{"formula": "NbV2O7", "sg": "R-3m, no. 166", "xc": "r2SCAN meta-GGA", "average volume per atom [Å³/atom]": 18.9}
{"formula": "Tl2AgTaS4", "sg": "Fddd, no. 70", "xc": "r2SCAN+rVV10", "average volume per atom [Å³/atom]": 26.7, "observed": "Tl2AgTaS4 (P21/c): volume = 25.83 Å³/atom (diffraction)"}
{"formula": "LiBF4 (lithium borofluoride)", "sg": "P3121, no. 152", "xc": "r2SCAN meta-GGA", "average volume per atom [Å³/atom]": 12.2, "observed": "volume = 12.67 Å³/atom (200 K, diffraction)"}
{"formula": "ThCoAsH2", "sg": "P-6m2, no. 187", "xc": "r2SCAN+rVV10", "average volume per atom [Å³/atom]": 12.4}
{"formula": "CdNiTcO4", "sg": "Imma", "xc": "r2SCAN+U", "average volume per atom [Å³/atom]": 12.2}
{"formula": "KMn2Cl6", "sg": "P-31m, no. 162", "xc": "GGA-PBE", "average volume per atom [Å³/atom]": 28.0}
{"formula": "Cs3NiBr5", "sg": "I4/mcm, no. 140", "xc": "GGA-PBE", "average volume per atom [Å³/atom]": 41.8}
{"formula": "RaCuO2", "sg": "Cmcm, no. 63", "xc": "r2SCAN meta-GGA", "average volume per atom [Å³/atom]": 17.3}
{"formula": "Ba4Mn3NbO12", "sg": "R-3m, no. 166", "xc": "r2SCAN meta-GGA", "average volume per atom [Å³/atom]": 13.0}
{"formula": "Na4Li6Cr5F24", "sg": "Fddd, no. 70", "xc": "r2SCAN+U", "average volume per atom [Å³/atom]": 11.7}
{"formula": "Ni2Si (dinickel silicide)", "sg": "C2/m, no. 12", "xc": "r2SCAN meta-GGA", "average volume per atom [Å³/atom]": 10.7, "observed": "Ni2Si (P63/mmc): volume = 10.51 Å³/atom (diffraction)"}
{"formula": "Na3AuO", "sg": "Pm-3m, no. 221", "xc": "r2SCAN meta-GGA", "average volume per atom [Å³/atom]": 18.7}
{"formula": "KTe (dipotassium ditelluride)", "sg": "P63/mmc, no. 194", "xc": "HSE06 hybrid DFT", "average volume per atom [Å³/atom]": 42.8, "observed": "volume = 42.70 Å³/atom (diffraction)"}
{"formula": "BaMn4GeSe3", "sg": "Amm2, no. 38", "xc": "r2SCAN meta-GGA", "average volume per atom [Å³/atom]": 26.3}
{"formula": "MgP2O6 (magnesium metaphosphate)", "sg": "C2/c, no. 15", "xc": "r2SCAN+rVV10", "average volume per atom [Å³/atom]": 11.6}
{"formula": "LuAgS2", "sg": "I41md, no. 109", "xc": "HSE06 hybrid DFT", "average volume per atom [Å³/atom]": 21.3}
{"formula": "EuCu2F8", "sg": "I422, no. 97", "xc": "r2SCAN+rVV10", "average volume per atom [Å³/atom]": 13.2}
{"formula": "brannerite-type magnesium metavanadate", "xc": "r2SCAN meta-GGA", "average volume per atom [Å³/atom]": 11.2, "observed": "volume = 11.28 Å³/atom (diffraction)"}
{"formula": "AlAsO4", "sg": "I-4", "xc": "HSE06 hybrid DFT", "average volume per atom [Å³/atom]": 16.8, "observed": "AlAsO4 (P3121): volume = 13.66 Å³/atom (diffraction)"}
{"formula": "Zr3InC", "sg": "Pm-3m, no. 221", "xc": "r2SCAN meta-GGA", "average volume per atom [Å³/atom]": 19.1}
{"formula": "K2CaHfTe4", "sg": "P2/m", "xc": "GGA-PBE", "average volume per atom [Å³/atom]": 35.0}
{"formula": "RbV3O6", "sg": "P-1, no. 2", "xc": "r2SCAN+U", "average volume per atom [Å³/atom]": 15.1}
{"formula": "Fe2SiO5", "sg": "I41/amd, no. 141", "xc": "r2SCAN+U", "average volume per atom [Å³/atom]": 11.3}
{"formula": "LiMn2CuAs2", "sg": "P4/nmm, no. 129", "xc": "r2SCAN meta-GGA", "average volume per atom [Å³/atom]": 16.2}
{"formula": "Ca3Ag", "sg": "Pnma", "xc": "GGA-PBE", "average volume per atom [Å³/atom]": 34.4}
{"formula": "CoMn2O4", "sg": "P2/m", "xc": "r2SCAN+rVV10", "average volume per atom [Å³/atom]": 10.7}
{"formula": "Tl3VS4", "sg": "I-43m", "xc": "r2SCAN+rVV10", "average volume per atom [Å³/atom]": 26.4, "observed": "volume = 26.41 Å³/atom (diffraction)"}
{"formula": "Rb2PtBr5", "sg": "I4/mmm, no. 139", "xc": "r2SCAN+rVV10", "average volume per atom [Å³/atom]": 34.5}
{"formula": "Li3Cu5S5", "sg": "P3m1, no. 156", "xc": "r2SCAN meta-GGA", "average volume per atom [Å³/atom]": 15.4}
{"formula": "P4N3Cl11", "sg": "P1, no. 1", "xc": "r2SCAN+D4", "average volume per atom [Å³/atom]": 25.4}
{"formula": "CsTlAg2Te2", "sg": "P-3m1, no. 164", "xc": "r2SCAN+rVV10", "average volume per atom [Å³/atom]": 32.7}
{"formula": "Fe5Nb2O12", "sg": "R3", "xc": "r2SCAN+rVV10", "average volume per atom [Å³/atom]": 10.9}